Calculated properties

Compound, Space group, Case, Functional, Remark, Result, measured
TiPt₄Se₈Te₂, #156, "neutral Pt monovacancy (site 1 of 4), 45 atoms per supercell", rVV10, -, average DOS within approximately ±0.4 eV of the Fermi level 0.462 states/eV per atom; total spin magnetic moment of the cell 0.000 μ_B; max. atomic spin moment m_s 0.000 μ_B, -
Nb₃WMo₆ (010) surface, #11, slab thickness = 4.5 Å, DFT (r2SCAN), -, average distance from each atom to its closest neighbor 2.574 Å; vertical distance between the film's topmost and bottommost nuclei 2.219 Å; separation of the closest pair of atoms 2.517 Å, -
Mg3N2, Ia-3, "Mn substituting for Mg, 1 in 24", PBEsol+SOC, -, total spin magnetic moment of the cell 5 μ_B; max. atomic spin moment m_s 4.018 μ_B; magnitude of the largest atomic orbital magnetic moment 0.001 μ_B, -
melilite-type Sr₂CdGe₂OS₆, -, -, DFT (r2SCAN), -, bulk modulus B_0 45 GPa, -
CoPt₂Ni, #139, -, EAM (force field), -, "elastic stiffness constant C44 91.22 GPa; Hill-averaged Poisson ratio 0.375; longitudinal wave speed c_L in a polycrystal 4.292 km/s; speed of sound (shear waves, polycrystal) 1.918 km/s; θ_D from elastic constants 275.8 K", -
CuTaVO₆, #1, -, hybrid DFT (HSE06), not the ground state, max. atomic spin moment m_s 0.745 μ_B, -
FeCoZn, -, "(110) thin film, approximately 10 Å thick, with Rh on the outermost Co sites", DFT-PBEsol, -, average DOS within approximately ±0.2 eV of the Fermi level 0.688 states/eV per atom; spin polarisation in the vicinity of the Fermi level -30.21 %; max. atomic spin moment m_s 2.720 μ_B, -
B33 HfPt, #63, -, DFT-PBEsol, -, average DOS within approximately ±0.4 eV of the Fermi level 0.491 states/eV per atom, -
Cs₃CdH₅, #140, -, DFT (r2SCAN), -, unit cell dimension a 8.377 Å; lattice constant c 12.70 Å, "a = 8.424, c = 12.592 Å"
PdAu3In2, C2/m, "(100) surface, 11.9 Å film", DFT (r2SCAN), -, calculated energy gap 0.0 eV, -
CuAuO₂ (101̄0) surface, #194, slab thickness = 12.9 Å, DFT (r2SCAN), -, net magnetization 0.4 Bohr magnetons per atom, -
L12 PtNi3, Pm-3m, "Mn substituting for Ni, 1 in 24", DFT-PBEsol, -, substitution energy E_sub -0.4 eV, -
SrMgAg₂Zn₂, #164, -, DFT (r2SCAN), -, unit cell dimension a 4.541 Å; lattice constant c 7.283 Å; density 5.853 g/cc; average distance from each atom to its closest neighbor 2.814 Å; separation of the closest pair of atoms 2.622 Å, -
Al2GaP2As, Imm2, -, HSE06@PBE, -, calculated energy gap 2.1 eV, -
Ge3Si, Pmm2, "(010) surface, 13.0 Å film, hydrogen-capped", hybrid DFT (HSE06), -, calculated minimum vertical band gap 0.997 eV, -
HfTe2, P63mc, -, r2SCAN+D3(BJ), doubtful, average DOS within approximately ±0.4 eV of the Fermi level 0.183 states/eV per atom, -
Zn₃S₂Te, #9, "As-for-S substitution (site 1 of 2), sublattice concentration 1/12", DFT (r2SCAN), -, unit cell dimension a 6.895 Å; lattice parameter b 12.01 Å; lattice constant c 6.868 Å; average distance from the dopant site to its 4 nearest neighbors 2.410 Å; volume change per atom 0.727 %, -
HfTi2Fe3IrRh2Ga3, Cm, -, DFT (r2SCAN), -, density 10.74 g/cc; average distance from each atom to its closest neighbor 2.568 Å; unit cell dimension a 14.07 Å; lattice parameter b 4.242 Å; lattice constant c 6.006 Å; β (conventional cell) 115.2 °, -
Co7Cu3, P3m1, -, MVS, -, average DOS within approximately ±0.4 eV of the Fermi level 0.719 states/eV per atom; spin polarisation in the vicinity of the Fermi level -63.45 %; max. atomic spin moment m_s 1.834 μ_B, -
CoNi2Cu5, Pm, "neutral Ni vacancy (next to 1 Co, 7 Cu and 4 Ni), 32-atom cell, from the pure elements", r2SCAN+rVV10, doubtful: it includes the strain energy of another functional's geometry, formation energy E_f 1.4 eV, -
lithium aluminum diselenide, #115, -, hybrid DFT (HSE06), -, volume per atom 23 Å³/atom, -
Zr₃SiN (100) surface, #63, slab thickness = 3.4 Å, DFT-PBEsol, -, surface energy γ 2.1 J/m2, -
Mn4NiPd5Cu2, I4/mmm, -, MACE-MPA-0 (machine-learned potential), -, volume per atom 14 Å³/atom, -
NiCu₃Al (112̄0) surface, #160, slab thickness = 5.2 Å, SevenNet-l3i5 (machine-learned potential), -, surface energy γ 1.6 J/m2, -
Zr8Ga4CN3, P-3m1, "neutral C interstitial, 48-atom cell", DFT-PBEsol, -, average DOS within approximately ±0.4 eV of the Fermi level 0.384 states/eV per atom, -
Mg3RuRh2Sn3, P-62m, "neutral Mg interstitial, 27-atom cell", HISS, -, average DOS within approximately ±0.4 eV of the Fermi level 0.293 states/eV per atom, -
ordered Zn₀.₂Cd₀.₈S, #82, -, hybrid DFT (HSE06), -, threshold energy for strong absorption (10 per micrometer) 3.916 eV; reflectance (589 nm) 16.48 %; refractive index at 589 nm 2.367; optical extinction coefficient at a wavelength of 589 nm 0.002; refractive index at 193 nm 2.820; optical extinction coefficient at a wavelength of 193 nm 1.058, -
MgZn2WN4, I-42m, -, r2SCAN+rVV10+SOC, -, calculated minimum vertical band gap 2.642 eV, -
CsLi₂H₃O₃, #11, "Rb-for-Cs substitution, sublattice concentration 1/4", vdW-DF2, -, calculated maximum bandgap in the neighbourhood of the Fermi energy 4.323 eV; calculated highest occupied to lowest unoccupied eigenvalue gap 4.323 eV, -
Li₂GeZrSe₄, #10, "P-for-Se substitution (next to 1 Ge, 3 Li and 2 Zr), sublattice concentration 1/16", DFT-PBEsol, -, substitution energy E_sub 1.3 eV, -
CdS, P42/mnm, "(110) surface, 12.5 Å film", r2SCAN+SOC, -, calculated energy gap 0.0 eV, "bulk CdS (wurtzite, P63mc): band gap 2.42 eV (at Γ)"
Ag5Al4, I4/mmm, "(110) surface, 12.3 Å film", PBEsol+D3(BJ), doubtful, average DOS within approximately ±0.2 eV of the Fermi level 0.303 states/eV per atom, -